Calculated properties

Within PET-OMAD-S (machine-learned potential), monoclinic LaYSbBi (Cm) is found to have a volume of 32.2 Å³/atom. trigonal SrPb2Te3 (P-3m1) was studied in HSE06, where its volume equals 35.8 Å³/atom. Within OFR2, tetragonal NbCuIn2 (P4/mmm) is found to have a volume of 17.6 Å³/atom. Within MACE-MPA-0 (machine-learned potential), orthorhombic NbTi3C4 (Pmmm) is found to have a volume of 10.5 Å³/atom. Within PBEsol, CaCd3O4 (Pm-3m) is found to have a volume of 13.0 Å³/atom. rhombohedral CaBi2HfO6 (R3) (biaxially strained by -1.2% in the (0001) plane) was studied in BEEF-vdW, where its volume equals 15.2 Å³/atom. Within PBEsol, tetragonal Y2AuCu3 (P4mm) is found to have a volume of 17.9 Å³/atom. KNa2AuO2 (Pnnm) was studied in r²SCAN, where its volume equals 17.9 Å³/atom. Experimentally, it has a volume of 18.71 Å³/atom (diffraction). Within GAM, rhombohedral ScAgSSe (R3m) is found to have a volume of 23.9 Å³/atom. zinc-blende CdS (F-43m) was studied in WC, where its volume equals 24.4 Å³/atom. Experiment gives it a volume of 24.81 Å³/atom (diffraction). Within r²SCAN, VPt2Ag (P4/mmm) is found to have a volume of 15.1 Å³/atom. orthorhombic Co2Ni2Ga3Hg (Fmmm) was studied in MACE-MPA-0 (machine-learned potential), where its volume equals 13.2 Å³/atom.